Simulation summary

GaAl<sub>3</sub>N<sub>3</sub>As (space group Cm, #8), at 6 GPa by DFT-HSE06 -> calculated electronic band gap 0.00 eV
CuNbO<sub>3</sub> (copper niobium oxide) (space group C2/m, #12) by DFT-PBEsol -> lowest zone-centre optic mode frequency (negative when imaginary) 35.94 1/cm
YAgS<sub>2</sub> (yttrium silver sulfide) (space group C2, #5) by PBEsol on HSE06 bands with spin–orbit coupling -> one-third of the trace of the electron mobility tensor at 300 K 54.17 cm²/(V s), μ<sub>h</sub> (300 K, directional average) 47.62 cm²/(V s)
ScSb<sub>3</sub>Se<sub>2</sub>Te<sub>4</sub> (space group Pm, #6) by rVV10 -> electron band mass 0.24 mₑ
intermetallic NbRh (space group P2/m, #10), at 9 GPa by DFT-HSE06 -> volume per atom 14.9 Å^3/atom; vs expt.: NbRh (P4/mmm) at ambient pressure: volume = 15.38 Å³/atom (diffraction)
Cd6HgS6Se (space group R3m) by Stillinger-Weber (force field) -> K<sub>0</sub> 61 GPa
Ru<sub>6</sub>Ge<sub>2</sub>Si (space group P-6, #174) by DFT-r2SCAN -> volume per atom 14.0 Å^3/atom
ScBi<sub>3</sub>S<sub>6</sub> (scandium bismuth sulfide) (space group R-3, #148) by SevenNet-l3i5 (machine-learned potential) -> G<sub>H</sub> 13.22 GPa, aggregate Young's modulus Y (VRH) 36.23 GPa, c<sub>11</sub> 63.27 GPa, c<sub>12</sub> 31.67 GPa, c<sub>13</sub> 43.22 GPa, c<sub>33</sub> 59.44 GPa